Calculated properties

When beta-LiAl (Fd-3m, no. 227) is calculated with DFT-PBEsol, the density of states within about 0.2 eV of the Fermi level is 0.183 states/eV per atom, the mean Fermi velocity is 5.383 10⁵ m/s, the shear modulus (Hill average) is 35.26 GPa, the Young's modulus (Hill average) is 85.60 GPa, the elastic constant C11 is 72.49 GPa and the elastic constant C12 is 38.57 GPa.

When zinc blende Si0.5Ge0.5 (at 3 GPa) is calculated with DFT-PBEsol (remark: without LO-TO splitting), the highest zone-center phonon is 424 cm-1. Measurements on Si0.5Ge0.5 (diamond-type random alloy, Fd-3m) find a highest zone-centre phonon of 490 cm⁻¹ (film, 300 K, Raman scattering).

We ran rev-vdW-DF2 on MgAgCu (Imma, no. 74) and found that its density of states within about 0.2 eV of the Fermi level is 0.385 states/eV per atom.

We ran HSE06@PBE on In2GaAl2Sb5 (Cm, no. 8) (-4.5% (001) biaxial strain, out-of-plane dimension fixed) and found that its calculated smallest direct gap is 1.417 eV.

We ran revPBE on A-type Y2O3 and found that its calculated band gap is 4.19 eV. When Y2O3 (Ia-3) is measured, the band gap is 5.6 eV (approximate value).

When Hf2NbO6 (P-3m1, no. 164) is calculated with MACE-MPA-0 (machine-learned potential), the bulk modulus is 272 GPa.

When InGaNAs (P3m1, no. 156) (+2.4% uniaxial deformation along [11-20]) is calculated with DFT-PBEsol, the volume is 19.1 Å³/atom.

When MgSe (P6_3mc, no. 186) is calculated with HSE06@PBE, the calculated smallest direct gap is 3.416 eV. In the lab, MgSe (zinc blende, F-43m) shows a band gap of 4.05 eV (300 K).

When CuSe (P6_3/mmc, no. 194) (starting model isostructural with NiAs) is calculated with PBE+D3(BJ), the formation energy is -0.06 eV/atom. In experiments on CuSe (α, P63/mmc), the formation enthalpy is -39.5 kJ/mol (298 K).

When Cs2PtC2 (P-3m1, no. 164) is calculated with DFT-PBE (remark: doubtful), the electron effective mass is 0.35 m_e.

We ran PBE+U on Eu2Zn3Ge (Pmc2_1, no. 26) and found that its formation energy is -0.39 eV/atom.

When ordered Sn0.4Si0.6C (Cm, no. 8) is calculated with r2SCAN+D3(BJ) (remark: doubtful: it includes the strain energy of another functional's geometry), the formation energy is 0.14 eV/atom.

When CrPtTe4 (P2/m, no. 10) is calculated with rev-vdW-DF2, the magnetic moment is 0.45 μB/atom.

When AlB2Sb3 (P-3m1, no. 164) is calculated with PBE+D3(BJ), the volume is 20.5 Å³/atom.

We ran SevenNet-l3i5 (machine-learned potential) on Li4ZrS3O (Cmc2_1, no. 36) and found that its bulk modulus is 40 GPa.

We ran MACE-MPA-0 (machine-learned potential) on Co2PdNi (P-6m2) and found that its elastic constant C44 is 84.78 GPa, its Poisson's ratio (Hill average) is 0.301, its longitudinal speed of sound in a polycrystal is 5.869 km/s, its transverse speed of sound in a polycrystal is 3.134 km/s and its elastic Debye temperature is 451.8 K.